Computed values

Q: What does DFT-r2SCAN give for beta-ZrSi (Cmcm)?
A: The lattice constant a is 3.773 Å, the lattice constant b is 9.945 Å and the lattice constant c is 3.757 Å.
In experiments on it, a = 3.752, b = 9.9, c = 3.749 Å (powder, Debye-Scherrer X-ray diffraction, on the paper's own axes).

Task: estimate the DFT-r2SCAN result for Cu substituting for Sn in Ti2Sn (P63/mmc) (1 in 12).
Answer: lattice constant a 4.703 Å, lattice constant c 5.620 Å, mean distance from the doped site to its 11 nearest neighbours 2.841 Å and change in volume per atom -1.113 %

Q: What does DFT-r2SCAN give for Cd2SSe (I-42d)?
A: The calculated band gap is 1.26 eV.

Q: What does DFT-r2SCAN give for neutral gallium on the tellurium site (Ga_Te) in AlGaMgSe3Te (P1, triclinic) (35-atom supercell)?
A: The mean outward shift of the defect site's first shell of neighbours is 0.038 Å and the largest shift of a host atom is 0.191 Å.

Q: What does DFT-r2SCAN give for neutral palladium on the thallium site (Pd_Tl) in TlPdY (P31m, trigonal) (27-atom supercell)?
A: The density of states within about 0.4 eV of the Fermi level is 0.594 states/eV per atom.

Q: What does DFT-r2SCAN give for a neutral vacant oxygen site (Va_O) in A-site-ordered perovskite Cu3Fe4SrO12 (40-atom supercell) (remark: doubtful)?
A: The density of states within about 0.4 eV of the Fermi level is 0.193 states/eV per atom, the spin polarisation near the Fermi level is 8.46 %, the net spin moment of the cell is 28 μB and the largest spin moment on one atom is 3.665 μB.

Task: estimate the DFT-r2SCAN result for a ZnLaCa(110) slab (I4mm, tetragonal) (slab thickness = 5.1 Å).
Answer: density of states within about 0.2 eV of the Fermi level 1.256 states/eV per atom

Q: What does DFT-r2SCAN give for a neutral vacant zinc site (Va_Zn) in TiZnN2 (I-42d, tetragonal) (40-atom simulation cell, with respect to the elemental phases)?
A: The defect formation energy is 5.51 eV.